Simulation summary

A15 Ta3Au by SevenNet-l3i5 (machine-learned potential) => volume 18 Å³ per atom [measured: volume = 17.78 Å³/atom (diffraction)]
orthorhombic TiTaRuAl (space group Pmmm) by PET-MAD-S 1.6 (machine-learned potential) (remark: doubtful: it relaxed to a cell whose proportions differ from the given one's by over 8%) => volume 15 Å³ per atom
trigonal Pt3CuAl2 (space group P3m1), +3.6% (0001) biaxial strain, out-of-plane dimension fixed by r2SCAN meta-GGA => lowest optical phonon at the zone centre (negative if imaginary) 28.52 cm⁻¹
cubic WMnFeAl (space group F-43m), biaxially strained by +1% in the (001) plane by r2SCAN meta-GGA => density of states within about 0.2 eV of the Fermi level 0.143 states/eV per atom, energy relative to the unstrained cell 3.985 meV/atom, mean in-plane stress, positive in tension 5.134 GPa
orthorhombic Sc2TiS4 (space group Cmmm), fixed Sc2HfS4 cell by r²SCAN-L => density of states within about 0.2 eV of the Fermi level 0.495 states/eV per atom, spin polarisation near the Fermi level 49.54 %, largest spin moment on one atom 0.846 μB
rhombohedral CuGePSe (space group R3m) by revTPSS (remark: doubtful: it includes the strain energy of another functional's geometry) => formation energy -0.1 eV per atom
CoGaGe (space group F-43m) by DFT (PBEsol) (remark: without LO-TO splitting) => highest zone-center phonon frequency 228 cm⁻¹
RhAsSe (space group Pca21) by DFT (PBEsol) => static dielectric constant 26
K2LiScI2Br4 (space group I4/m) by r²SCAN50 => calculated band gap 7.1 eV
ceria (CeO2) (space group Fm-3m), +1.5% uniaxial strain along [001] by PET-OMat-S+D3(BJ) (machine-learned potential) => energy relative to the unstrained cell 2.773 meV/atom, uniaxial stress, positive in tension 4.441 GPa
orthorhombic ZrTiC2 (space group Pmmn) by r2SCAN meta-GGA => volume 12 Å³ per atom
tetragonal CHN, at 1.5 gigapascals by rVV10 => calculated smallest direct gap 6.072 eV
monoclinic Co2Ir2Ni (space group Cm) by r2SCAN meta-GGA => volume 12 Å³ per atom
double perovskite Ba2ZnWO6, biaxially strained by +3.6% in the (110) plane by BLYP => volume 15 Å³ per atom [measured: unstrained Ba2ZnWO6 (Fm-3m): volume = 13.37 Å³/atom (diffraction)]
tetragonal LaFeGa5 (space group P4/mmm) by r2SCAN meta-GGA (remark: not the ground state; doubtful) => lowest optical phonon at the zone centre (negative if imaginary) 30.39 cm⁻¹
orthorhombic ZrCu2Ni2Ga (space group Imm2), biaxially strained by +1% in the (001) plane by HSE06 hybrid DFT => density of states within about 0.2 eV of the Fermi level 0.573 states/eV per atom, energy relative to the unstrained cell 1.713 meV/atom, mean in-plane stress, positive in tension 1.871 GPa
xenotime-type LuPO4 by r2SCAN meta-GGA => shear modulus (Hill average) 78.87 GPa, Young's modulus (Hill average) 204.0 GPa, elastic constant C11 311.4 GPa, elastic constant C12 33.71 GPa, elastic constant C13 106.8 GPa, elastic constant C33 401.1 GPa [measured: shear modulus = 73.3 GPa (Hill average of elastic constants measured by Brillouin scattering), Young's modulus = 192.1 GPa (Hill average of elastic constants measured by Brillouin scattering), C11 = 320 GPa (Brillouin scattering), C12 = 36 GPa (Brillouin scattering), C13 = 115 GPa (Brillouin scattering), C33 = 382 GPa (Brillouin scattering)]
Pb3ZnSTe3 (space group R3m) by r2SCAN meta-GGA (remark: doubtful: the cell's symmetry or starting geometry may have kept it from a lower structure) => calculated band gap 0.3 eV
cubic CsCdCl3 by BEEF-vdW => calculated band gap 1.8 eV [measured: CsCdCl3 (P63/mmc): optical gap = 4.75 eV (optical absorption)]
tetragonal Cu2ZnBr4 (space group P-42m) by HSE06 hybrid DFT => calculated band gap 2.8 eV
tetragonal CaCu2O4 (space group I41/a), fixed SrCu2O4 cell by DFT (PBEsol) => calculated smallest direct gap 0.583 eV
rhombohedral Cs2FBr (space group R-3m) by DD-RSH-CAM => calculated band gap 7.7 eV
tetragonal Sr2MgZn (space group P4/mmm), under +1.12% shear between [100] and [001] by PBEsol+SOC => density of states within about 0.2 eV of the Fermi level 0.752 states/eV per atom, mean Fermi velocity 4.258 10⁵ m/s, energy relative to the unstrained cell 0.281 meV/atom, shear stress 0.254 GPa
MgB2C2 (space group Pnnm), +1.8% shear strain between [010] and [001] by DFT (PBEsol) => static dielectric constant 13